DFT results

tetragonal VIr, under biaxial strain of +1% in the (100) plane by DFT (PBEsol) (remark: without LO-TO splitting) -> highest optical phonon frequency at Γ 236 1/cm
tetragonal WCuNi2 (space group I-4m2) by HSE06 hybrid DFT (remark: without LO-TO splitting) -> highest optical phonon frequency at Γ 263 1/cm
rhombohedral PtN2O2 (space group R-3m), under 1 GPa pressure by r²SCAN+D3(BJ) (remark: without LO-TO splitting) -> highest optical phonon frequency at Γ 2422 1/cm
orthorhombic LuGeNO2 (space group Imma) by BEEF-vdW (remark: without LO-TO splitting) -> highest optical phonon frequency at Γ 706 1/cm
trigonal HfZrSe2Te2 (space group P-3m1) by HSE06+D3(BJ) (remark: without LO-TO splitting) -> highest optical phonon frequency at Γ 266 1/cm
monoclinic Be2Ge2P3Bi (space group C2) by PET-OMat-S (machine-learned potential) (remark: without LO-TO splitting) -> highest optical phonon frequency at Γ 565 1/cm
tetragonal BaCu2O2 (space group I4_1/amd) by HSE06 hybrid DFT (remark: without LO-TO splitting) -> highest optical phonon frequency at Γ 608 1/cm
tetragonal SiCl4 (space group I-42m) by PET-MAD-S 1.6+D3(BJ) (machine-learned potential) (remark: without LO-TO splitting) -> highest optical phonon frequency at Γ 581 1/cm
tetragonal Zr2Ir (space group I4/mcm), +4.5% shear deformation between [100] and [001] by rev-vdW-DF2 (remark: without LO-TO splitting) -> highest optical phonon frequency at Γ 205 1/cm
monoclinic Ni2CuZn (space group C2/m) by r2SCAN meta-GGA (remark: without LO-TO splitting) -> highest optical phonon frequency at Γ 281 1/cm
tetragonal Nb2Pt (space group I4/mcm), under 3 GPa pressure by DFT (PBEsol) (remark: without LO-TO splitting) -> highest optical phonon frequency at Γ 274 1/cm
tetragonal Mg2Y3Lu (space group P4/mmm) by HSE06 hybrid DFT (remark: without LO-TO splitting) -> highest optical phonon frequency at Γ 220 1/cm
cubic In2Ge2O7 by MACE-MPA-0 (machine-learned potential) (remark: without LO-TO splitting) -> highest optical phonon frequency at Γ 741 1/cm
tetragonal Sr2In2O5 (space group I-42m), in the unit cell of Ba2In2O5 by r2SCAN meta-GGA (remark: without LO-TO splitting) -> highest optical phonon frequency at Γ 673 1/cm
NaAlSe2 (space group C2/c), +1.6% biaxial strain in the (001) plane, other dimensions held by r2SCAN meta-GGA (remark: without LO-TO splitting) -> highest optical phonon frequency at Γ 420 1/cm
trigonal LaMgAg2In2 (space group P-3m1) by DFT (PBEsol) (remark: without LO-TO splitting) -> highest optical phonon frequency at Γ 191 1/cm
orthorhombic HF (space group Cmc2_1), under 1 GPa pressure by DFT-LDA (remark: doubtful; without LO-TO splitting) -> highest optical phonon frequency at Γ 2463 1/cm
SiSn (space group Cm), at 1.5 GPa by PET-OMat-S (machine-learned potential) (remark: without LO-TO splitting) -> highest optical phonon frequency at Γ 451 1/cm
chalcopyrite CdGeAs2 (space group I-42d) by DFT (PBEsol) (remark: without LO-TO splitting) -> highest optical phonon frequency at Γ 259 1/cm [experiment: highest zone-centre phonon = 273.7 cm⁻¹ (room-temperature micro-Raman)]
tetragonal CdAs2 (space group I4_122) by PET-OMAD-S (machine-learned potential) (remark: without LO-TO splitting) -> highest optical phonon frequency at Γ 247 1/cm
SrAgSi3 (space group I4mm), +2.4% biaxial strain in the (110) plane by DFT (PBEsol) (remark: without LO-TO splitting) -> highest optical phonon frequency at Γ 343 1/cm
Ca2CrSbO6 (space group C2/m) by PET-OMat-S (machine-learned potential) (remark: without LO-TO splitting) -> highest optical phonon frequency at Γ 723 1/cm
tetragonal YNbS4 (space group I4_1/a) by DFT (PBEsol) (remark: without LO-TO splitting) -> highest optical phonon frequency at Γ 412 1/cm
tetragonal CdHg2Zn2Se5 (space group I-4m2), +2% (001) biaxial strain, out-of-plane dimension fixed by DFT (PBEsol) (remark: without LO-TO splitting) -> highest optical phonon frequency at Γ 199 1/cm
Mg2Pb2SnS5 (space group R3m), at 4 GPa by PET-MAD-S 1.6 (machine-learned potential) (remark: without LO-TO splitting) -> highest optical phonon frequency at Γ 340 1/cm
cubic BN (space group F-43m), +0.75% shear deformation between [110] and [001] by r2SCAN meta-GGA (remark: without LO-TO splitting) -> highest optical phonon frequency at Γ 1055 1/cm [experiment: unstrained BN (zinc blende (cubic), F-43m): highest zone-centre phonon = 1056 cm⁻¹ (Raman scattering)]
tetragonal HfSnS4 (space group I-4) by DFT (PBEsol) (remark: without LO-TO splitting) -> highest optical phonon frequency at Γ 375 1/cm
RuCu3Al2 (space group Cmmm) by DFT (PBEsol) (remark: without LO-TO splitting) -> highest optical phonon frequency at Γ 347 1/cm
monoclinic InAlSe3 (space group C2/m) by rVV10 (remark: without LO-TO splitting) -> highest optical phonon frequency at Γ 361 1/cm
high-pressure clinoenstatite (MgSiO3) (space group C2/c), under biaxial strain of -0.75% in the (001) plane by DFT (PBEsol) (remark: without LO-TO splitting) -> highest optical phonon frequency at Γ 1054 1/cm [experiment: unstrained MgSiO3 (R-3): highest zone-centre phonon = 802 cm⁻¹ (powder, 293 K, Raman spectroscopy)]
CsNaMg2As2 (space group P4mm) by PET-OMat-S (machine-learned potential) (remark: without LO-TO splitting) -> highest optical phonon frequency at Γ 286 1/cm
MgBeGe2P4 (space group I-4), +2% biaxial strain in the (110) plane by r2SCAN meta-GGA (remark: without LO-TO splitting) -> highest optical phonon frequency at Γ 499 1/cm